1. tetragonal calcium titanate perovskite: DFT (PBE) density 3.933 g/cm³, mean distance to the nearest neighbour 2.059 Å, lattice constant a 5.413 Å, lattice constant c 7.834 Å, mean distance from the Ti site to its 6 nearest neighbours 1.963 Å; vs experiment: a = 5.498, c = 7.783 Å (tetragonal, high-temperature phase, between 1498 and 1634 K); CaTiO3 (Pnma): density 3.98 g/cm³ (298 K)
2. cesium silver antimony chloride double perovskite (space group Fm-3m), +3.6% [110]/[001] shear strain: BLYP (remark: doubtful) mean electron effective mass 0.37 m_e
3. SnSi5Ge6 (space group C2): DFT (r2SCAN) lowest optical phonon at the zone centre (negative if imaginary) 82.32 cm⁻¹
4. Sr2RuSnO6 (strontium ruthenium tin oxide) (space group P4/mcc): LAK (remark: doubtful: it includes the strain energy of another functional's geometry) formation energy -2.32 eV/atom
5. Ca5As3H (space group P6_3/mcm): DFT (PBEsol) hole mass (harmonic mean over directions) 0.173 m_e
6. MgAl2S4 (magnesium thioaluminate) (space group Pnma), (010) plane strained biaxially by +0.75%: DFT (PBEsol) longest distance from S to its first shell of neighbours 2.633 Å, strain normal to the (010) plane -0.516 %
7. L10 FePd, ferromagnetic configuration: DFT (PBEsol) density of states within about 0.4 eV of the Fermi level 0.744 states/eV per atom, spin polarisation near the Fermi level -58.38 %, largest spin moment on one atom 2.869 μB; vs experiment: FePd (P4/mmm): ordered moment 3.01 μB (for Fe, extrapolated from room temperature to 0 K, by neutron diffraction)
8. ordered Hf0.25Zr0.75O2 (space group Pmm2), ε_[010] = +2%, uniaxial: DFT (PBEsol) volume 11.1 Å³/atom
9. MoSiC2 (space group P3m1): DFT (PBEsol) bulk modulus 224 GPa
10. rutile (titanium dioxide), external pressure of 2.5 GPa: MACE-MPA-0 (machine-learned potential) volume 10.5 Å³/atom; vs experiment: TiO2 (P42/mnm) at ambient pressure: volume 10.41 Å³/atom (diffraction)
11. Mo2W2S7Se (space group Pm), (001) plane strained biaxially by -2.4%: MS2 (remark: doubtful) mean electron effective mass 0.67 m_e
12. ordered Zr0.5Ti0.5S2 (space group P4/nbm), P4/nbm symmetry prior to optimization: r2SCAN+rVV10 formation energy -1.50 eV/atom